Computed values

Compound; Symmetry; System; Functional; Remark; Result; expt.
SnIn2BiCu2Au3; P3m1; -; PBE+D3(BJ); -; density of states within about 0.4 eV of the Fermi energy 0.342 states/eV per atom; -
ZnLi2Si3; Cm; Si-site As (next to 6 Li, 1 Si and 3 Zn), sublattice concentration 1/12; GGA-PBE; -; density of states within about 0.4 eV of the Fermi energy 0.203 states/eV per atom; -
Nb4TiN5; I4/mmm; (110) surface, 8.8 Å film; GGA-PBE; -; surface energy σ 1.07 J/m²; -
SnPbPCl; R3m; -; GGA-PBEsol; -; "unit-cell edge length a 4.128 Å; unit cell dimension c 21.25 Å"; -
ordered ZnS0.4Se0.4Te0.2; R3m; -; GGA-PBE; -; formation energy per atom -0.66 eV/atom; -
Zr2CSn MAX phase; -; (11-20)-oriented surface, 5.1 Å thin film; r²SCAN; doubtful: it includes the strain energy of another functional's geometry; surface energy σ 1.95 J/m²; -
HfTi2N3; I4/mmm; -; r²SCAN; -; density of states within about 0.2 eV of the Fermi energy 0.355 states/eV per atom; -
BN; P-6m2; -; rev-vdW-DF2; -; formation energy per atom -1.37 eV/atom; BN (phase not stated): formation enthalpy = -254.4 kJ/mol (298 K)
MoPt2; -; (001) film, about 12 Å thick; r2SCAN+rVV10; -; WF 5.63 eV; -
LaTaO4; Cmc21; -; GGA-PBE; -; "unit-cell edge length a 3.974 Å; b-axis length 14.96 Å; unit cell dimension c 5.668 Å; density ρ 7.564 g/cm3; mean distance to the closest neighbouring atom 2.039 Å; minimum distance between any two atoms 1.924 Å"; a = 3.931, b = 14.793, c = 5.618 Å (diffraction, on the paper's own axes)
B32 ZnLi; -; (111)-oriented surface, 17.8 Å thin film; revPBE; doubtful: the k-mesh, or the interpolation on it, may be too coarse; density of states within about 0.2 eV of the Fermi energy 0.341 states/eV per atom; -
ordered Zr0.5Ti0.5Si; Pmc21; neutral Zr on the Ti site, 32-atom supercell, referenced to the pure elements; GGA-PBE; doubtful: it includes the strain energy of another functional's geometry; E_f -0.25 eV; -
SiO2; -; (110) slab, with a thickness of about 9 Å; GGA-PBEsol; -; calculated lowest direct band-gap energy E_dir 3.530 eV; -
β-RuP4; P-1; (001)-oriented surface, 4.7 Å thin film; GGA-PBE; -; "mean distance to the closest neighbouring atom 2.238 Å; height difference between the highest and lowest nuclei in the film 4.049 Å; minimum distance between any two atoms 2.209 Å"; -
MnAlO3; P-1; F substituting for O (site 2 of 3), 1 in 18; GGA-PBE; -; substitution energy E_sub -0.33 eV; -
NbTaHfC3; I4mm; (110)-oriented surface, 4.5 Å thin film; GGA-PBE; -; WF 3.21 eV; -